At the r2SCAN+rVV10 level, W3MoGeSi7 in Cm (+2.4% biaxial strain in the (001) plane) shows a D(E) averaged from about 0.4 eV below to about 0.4 eV above EF of 0.131 states/eV per atom.
At the DFT-PBE level, Na6STeCl2 in C2, No. 5 shows an average first-shell bond length around the Na site of 3.121 Å.
At the GW (G₀W₀@PBE) level, ScLiS2 in P3m1, No. 156 (at the lattice parameters of LiGaS2) shows a computed lowest direct bandgap of 4.197 eV.
At the DFT-r2SCAN level, CuRu in P4/mmm, No. 123 shows a D(E) averaged from about 0.2 eV below to about 0.2 eV above EF of 1.295 states/eV per atom and an average Fermi velocity of 3.890 10⁵ m/s.
According to DFT-PBE, Ge in R-3 (at 8 GPa) has a mean atomic volume of 19.5 A^3/atom. In experiments on Ge (Fd-3m) at ambient pressure, the volume is 22.63 Å³/atom (298 K, diffraction).
According to DFT-PBEsol, HgZnSTe in Pmm2, No. 25 (remark: without LO-TO splitting) has a highest optical phonon frequency at Γ of 241 cm^-1.
At the DFT-PBEsol level, monoclinic WO3 in P2_1/c, No. 14 (under biaxial strain of +0.8% in the (001) plane) shows an elastic strain energy of 0.498 meV per atom and a mean in-plane normal stress in the tension-positive convention of 0.942 GPa.
According to PBE0, Ti2ZrPb3O9 in P4/mmm, No. 123 has a computed band-gap energy of 3.63 eV.
At the SCAN level, stishovite (SiO2) shows a computed band-gap energy of 5.96 eV. In the lab, it shows an optical gap of 8.75 eV (single crystal, 290 K, optical absorption threshold).
At the PET-OMat-S (machine-learned potential) level, VSi4C5 in P3m1, No. 156 (remark: without LO-TO splitting) shows a highest optical phonon frequency at Γ of 859 cm^-1.
According to revTPSS, Sn2CdPb3Te6 in Amm2, No. 38 (remark: doubtful: it includes the strain energy of another functional's geometry) has an E_f of -0.33 eV per atom.
At the DFT-PBEsol level, AgGaTeSe in Pm shows a mean atomic volume of 22.2 A^3/atom.
According to DFT-PBE, NiAl in C2/m, No. 12 has a mean atomic volume of 12.3 A^3/atom. In the lab, NiAl (Pm-3m) shows a volume of 11.96 Å³/atom (diffraction).
According to DFT-PBEsol, CuCo in R-3m, No. 166 has an E_f of 0.14 eV per atom.
According to MACE-MPA-0 (machine-learned potential), Ga2Y in P6/mmm, No. 191 (remark: without LO-TO splitting) has a highest optical phonon frequency at Γ of 256 cm^-1.
According to PW91, LiNaC2 in Imm2, No. 44 has a lowest ω_opt(Γ) (< 0 if imaginary) of 171.1 cm^-1.